First-principles data

crystal	symmetry	functional	volume [Å³/atom]	measured
BaMn2As2	I4/mmm	DFT (PBE)	22.4	-
Ti<sub>3</sub>Re	Fm-3m	r2SCAN meta-GGA	16.0	-
Tl<sub>2</sub>Cu<sub>3</sub>InTe<sub>4</sub>	P4<sub>2</sub>/mcm	DFT (PBEsol)	25.5	-
Mn4FeCr3F20	P-1	r²SCAN+U	12.9	-
BeF<sub>2</sub>	P6<sub>3</sub>22	r2SCAN meta-GGA	13.5	BeF2 (P6222): volume 12.43 Å³/atom (diffraction)
Na<sub>3</sub>NiO<sub>3</sub>	C2/m	r2SCAN meta-GGA	13.2	-
ScTiNi<sub>2</sub>Sn	P4/mbm	r2SCAN meta-GGA	15.9	-
Ba<sub>2</sub>Sr<sub>2</sub>Ta<sub>2</sub>O<sub>9</sub>	P-3m1	HSE06 hybrid DFT	15.3	-